PdTiSi$_{2}$ (Pmn2$_{1}$), +1% axial strain in the [001] direction / PBEsol / atomic volume 14.2 Å^3/atom
Eu3Ga4Si6 (P-3m1) / PBE+U / atomic volume 22.2 Å^3/atom
InGaAsSb (R3m) / PW91 / atomic volume 30.1 Å^3/atom
CrB-type HfAl (Cmcm), at 10 GPa / PET-OMAD-S (machine-learned potential) / atomic volume 17.1 Å^3/atom
CuAu-ordered In$_{0.5}$Ga$_{0.5}$P / GFN1-xTB (tight binding) / atomic volume 24.1 Å^3/atom
Cs2Pb2Br3I3 (Cmmm) / PBEsol / atomic volume 44.9 Å^3/atom
Ta$_{4}$CN (P31m), -1% equibiaxial strain in (0001) / PBEsol / atomic volume 13.1 Å^3/atom
AlGaO$_{3}$ (Cm), -2% axial strain in the [001] direction / PET-MAD-S 1.6 (machine-learned potential) / atomic volume 9.9 Å^3/atom
Zn$_{2}$CdO$_{3}$ (P3m1) / MACE-MPA-0 (machine-learned potential) / atomic volume 13.8 Å^3/atom
HgCdMg$_{2}$Te$_{4}$ (Cm), -0.75% equibiaxial strain in (001) / RPBE / atomic volume 36.9 Å^3/atom
NbSiC$_{2}$ (P6$_{3}$mc) / PBE / atomic volume 12.4 Å^3/atom
Co$_{3}$GdB$_{2}$ (P6/mmm), -3% axial strain in the [0001] direction / PBEsol / atomic volume 10.5 Å^3/atom; vs experimental value: unstrained Co3GdB2 (P6/mmm): volume 11.15 Å³/atom (diffraction)
Cu$_{4}$YLi (F$\bar{4}$3m), -1.5% axial strain in the [110] direction / LDA / atomic volume 13.9 Å^3/atom
Pd$_{2}$La (P6/mmm) / PBE / atomic volume 23.3 Å^3/atom
V6PN2 (P312) / PET-OMat-S (machine-learned potential) / atomic volume 11.9 Å^3/atom
SrI$_{2}$ (Fm$\bar{3}$m), -1.5% equibiaxial strain in (001) / r2SCAN / atomic volume 42.3 Å^3/atom; vs experimental value: unstrained SrI2 (Pbca): volume 41.18 Å³/atom (diffraction)
TaScC$_{2}$ (R$\bar{3}$m), +0.8% equibiaxial strain in (0001) / PET-OMAD-S (machine-learned potential) / atomic volume 11.6 Å^3/atom
CdSiO$_{3}$ (R32) / WC / atomic volume 10.3 Å^3/atom; vs experimental value: CdSiO3 (P21/c): volume 12.62 Å³/atom (293 K, diffraction)
IrWO5 (Amm2) / PBEsol / atomic volume 13.0 Å^3/atom
rutile NbO$_{2}$, P = 6 GPa / revTPSS (remark: doubtful: the pseudopotential, basis or grid may have caused an error) / atomic volume 11.9 Å^3/atom; vs experimental value: NbO2 (I41/a) at ambient pressure: volume 11.59 Å³/atom (diffraction)
In2Ga2As3Sb (Cm), -1.5% biaxial strain in the (001) plane / PET-OMAD-S (machine-learned potential) / atomic volume 26.3 Å^3/atom
alpha-quartz SiO$_{2}$, P = 5 GPa / non-SCC DFTB (tight binding) / atomic volume 10.8 Å^3/atom; vs experimental value: SiO2 (P3221) at ambient pressure: volume 12.57 Å³/atom (diffraction)
Ni$_{3}$Co (P6$_{3}$/mmc) / r2SCAN / atomic volume 10.6 Å^3/atom
W$_{2}$GaCuO$_{8}$ (P2), +1% equibiaxial strain in (010) / PET-OMat-S+D3(BJ) (machine-learned potential) / atomic volume 11.1 Å^3/atom